DFT results

r²SCAN predicts that ZnBeSi$_2$N$_4$ [No. 82] (remark: signs depend on the cell's orientation) has a piezoelectric constant e$_{14}$ of 0.09 C/m2, a piezoelectric constant e$_{15}$ of 0.17 C/m2, a piezoelectric constant e$_{31}$ of 0.09 C/m2 and a piezoelectric constant e$_{36}$ of 0.09 C/m2. r²SCAN and r²SCAN+rVV10 gives tungsten(IV) selenide [No. 187] a high-frequency dielectric constant ε$_∞$ of 11.2, a phonon contribution to the static permittivity of 0.12, a refractive index (RI) of 3.34, a double refraction of 1.393, a sub-gap reflectivity R of 0.291 and an α$_{el}$ of 11.8 Å³ per formula unit. Experimentally, WSe2 (P63/mmc) has a refractive index of 4.5. Experimentally, WSe2 (layered, uniaxial, P63/mmc) has a size of the birefringence of 1.34 (at 1550 nm, optically negative, spectroscopic ellipsometry). r²SCAN+rVV10 predicts that Ba₂ScAlSe₅ [Cmc2₁, #36] (at 300 K) has a lattice thermal conductivity of 2.0 W/m·K, a κ$_{lat}$ without phonon-isotope scattering of 2.0 W/m·K, a κ$_{lat}$ (grain size 100 nm) of 1.4 W/m·K, a phononic thermal diffusivity of 1.4 mm²/s, an isochoric heat capacity per unit volume of 1.41 MJ/(m³ K) and an anharmonic linewidth/frequency (heat-capacity-weighted, %) of 1.6. r²SCAN+rVV10 predicts that Sr$_2$MnHfSe$_5$ [No. 36] (evaluated at temperature T = 600 K) has a median group velocity of heat-carrying phonons along the direction of lowest thermal conductivity of 1.1 km/s and a median τ of heat-carrying phonons along the direction of lowest κ of 5.0 ps.